{"formula": "Co3NiF4Br4", "sg": "Cm, monoclinic", "xc": "r2SCAN+rVV10", "volume [A^3/atom]": 18.4}
{"formula": "TlGeGaF6", "sg": "P3, trigonal", "xc": "PBEsol", "volume [A^3/atom]": 17.1}
{"formula": "W5Ti3", "sg": "P-4m2, tetragonal", "xc": "HSE06", "computed energy band gap [eV]": 0.00}
{"formula": "Sn3Si2C3", "sg": "Fmm2", "case": "on the lattice of Ge3Si2C3", "xc": "PBEsol", "density of states N(E) averaged over approximately E_F ± 0.2 eV [states/eV per atom]": 0.109}
{"formula": "MgHfAs2", "sg": "C2/m, monoclinic", "xc": "r2SCAN+SOC", "density of states N(E) averaged over approximately E_F ± 0.4 eV [states/eV per atom]": 0.147}
{"formula": "CoGaSn", "sg": "F-43m", "xc": "LDA", "density of states N(E) averaged over approximately E_F ± 0.2 eV [states/eV per atom]": 0.648, "Fermi-surface average of v_F [10⁵ m/s]": 6.108}
{"formula": "MoNb3C2N2", "sg": "P3m1, trigonal", "xc": "PBEsol", "density of states N(E) averaged over approximately E_F ± 0.2 eV [states/eV per atom]": 0.304, "VRH shear modulus G [GPa]": 195.2, "Young's modulus (Voigt–Reuss–Hill average) [GPa]": 488.5, "single-crystal elastic constant C11 [GPa]": 560.4, "single-crystal elastic constant C12 [GPa]": 229.3, "single-crystal elastic constant C13 [GPa]": 143.6}
{"formula": "La2AlGe", "sg": "Amm2, orthorhombic", "xc": "r2SCAN", "lowest zone-centre optic mode frequency (negative when imaginary) [cm⁻¹]": 89.03}
{"formula": "GdNbO4", "sg": "I41/amd", "case": "on the lattice of GdVO4", "xc": "HSE06", "largest on-site spin moment [μB]": 6.923}
{"formula": "VPd3", "sg": "Pm-3m", "case": "+0.75% uniaxial strain along [111]", "xc": "HSE06", "remark": "not the ground state; doubtful", "strain energy [meV/atom]": 0.600, "applied uniaxial stress (σ > 0 for tension) [GPa]": 1.680}
{"formula": "Cu2CdSiTe3Se", "sg": "Cm", "xc": "HSE06", "computed energy band gap [eV]": 1.22}
{"formula": "body-centered cubic niobium metal", "case": "+2% (001) biaxial strain", "experiment": "unstrained Nb (Im-3m): volume = 18.56 Å³/atom (diffraction)", "xc": "r2SCAN", "volume [A^3/atom]": 18.3}
{"formula": "β-gallium(II) sulfide", "case": "uniaxial strain ∥ [0001]: +0.75%", "experiment": "unstrained GaS (P63/mmc): volume = 21.57 Å³/atom (diffraction)", "xc": "PET-MAD-S 1.6+D3(BJ) (machine-learned potential)", "volume [A^3/atom]": 21.4}
{"formula": "Zn3IrSn8", "sg": "Pm-3m, cubic", "xc": "MACE-MPA-0 (machine-learned potential)", "remark": "without LO-TO splitting", "maximum zone-center phonon frequency (no LO-TO splitting) [cm⁻¹]": 129}
{"formula": "Al4NP3", "sg": "P-4m2", "case": "on the lattice of Ga4NP3", "xc": "HSE06", "computed direct band gap [eV]": 1.785}
{"formula": "Cd2Hg4TeS3Se2", "sg": "P1", "xc": "r2SCAN", "largest normal-mode wavenumber at the simulation cell's Brillouin-zone center [cm⁻¹]": 270.8, "energy relative to the composition-weighted average of CdHg2S2Se and CdHg2Te2Se in their Cmc21 forms [meV/atom]": 9.024}
{"formula": "La2ZnSi", "sg": "Amm2, orthorhombic", "xc": "PBEsol", "volume [A^3/atom]": 25.3}
{"formula": "GaPS2TeSe", "sg": "P1", "case": "on the lattice of AlPS2TeSe", "xc": "B3LYP", "computed energy band gap [eV]": 2.53}
{"formula": "TaNbCN", "sg": "P63mc, hexagonal", "xc": "LDA", "ΔE_f [eV/atom]": -1.19}
{"formula": "SrSn4S5", "sg": "Immm", "xc": "vdW-DF2", "remark": "doubtful", "electron effective mass [m₀]": 0.43}
{"formula": "ordered In0.5Ga0.5P0.5Sb0.5", "sg": "Pmm2, orthorhombic", "xc": "PET-OMat-S (machine-learned potential)", "remark": "without LO-TO splitting", "maximum zone-center phonon frequency (no LO-TO splitting) [cm⁻¹]": 298}
{"formula": "Ti2ZnSn", "sg": "P4/mmm", "xc": "HSEsol", "lowest zone-centre optic mode frequency (negative when imaginary) [cm⁻¹]": 156.2}
{"formula": "ordered Cd0.8Hg0.2S0.8Se0.2", "sg": "R3m, rhombohedral", "xc": "PET-MAD-S 1.6 (machine-learned potential)", "single-crystal elastic constant C44 [GPa]": 12.66, "Poisson's ratio (Hill)": 0.385, "isotropic aggregate V_P [km/s]": 3.745, "v_t (polycrystal) [km/s]": 1.618, "Θ_D (elastic) [K]": 183.2}
{"formula": "Ta3W2Mo", "sg": "P4/mmm", "xc": "PBEsol+DMFT", "maximum dynamically screened moment of a d shell in the paramagnetic state [μB]": 0.091, "highest instantaneous on-site magnetic moment of the d electrons [μB]": 1.727, "quasiparticle mass enhancement": 1.020}
{"formula": "MgSr2Al7", "sg": "P-4m2", "xc": "PET-OMat-S (machine-learned potential)", "volume [A^3/atom]": 23.0}
{"formula": "Ca2AgCd", "sg": "P4/mmm", "case": "on the lattice of Ca2AgIn", "xc": "HSEsol", "density of states N(E) averaged over approximately E_F ± 0.2 eV [states/eV per atom]": 0.658, "Fermi-surface average of v_F [10⁵ m/s]": 6.181}
{"formula": "Ta2Nb3VC6", "sg": "P3m1, trigonal", "xc": "r2SCAN", "volume [A^3/atom]": 10.8}
{"formula": "BiGaSeO6", "sg": "P312, trigonal", "xc": "PBEsol", "volume [A^3/atom]": 12.0}
{"formula": "RhAsSe", "sg": "P213, cubic", "case": "+1.5% biaxial strain in (111), no Poisson relaxation", "xc": "r2SCAN", "strain energy [meV/atom]": 8.072, "mean in-plane stress σ_∥ (positive = tensile) [GPa]": 4.661}
{"formula": "ordered Ba0.5Sr1.5Pd2Ag", "sg": "C2, monoclinic", "xc": "vdW-DF-cx", "remark": "doubtful: it includes the strain energy of another functional's geometry", "ΔE_f [eV/atom]": -0.50}
{"formula": "MgYCo4", "sg": "F-43m", "xc": "HSE06", "remark": "without LO-TO splitting", "maximum zone-center phonon frequency (no LO-TO splitting) [cm⁻¹]": 275}
{"formula": "LaPtTe", "sg": "P-6m2", "xc": "r2SCAN", "crystal density [g/cm3]": 10.03, "avg. NN distance r_NN [angstrom]": 2.883, "cell parameter a [angstrom]": 4.561, "lattice parameter c [angstrom]": 4.244, "mean bond length between the Pt site and its 3 nearest neighbours [angstrom]": 2.633}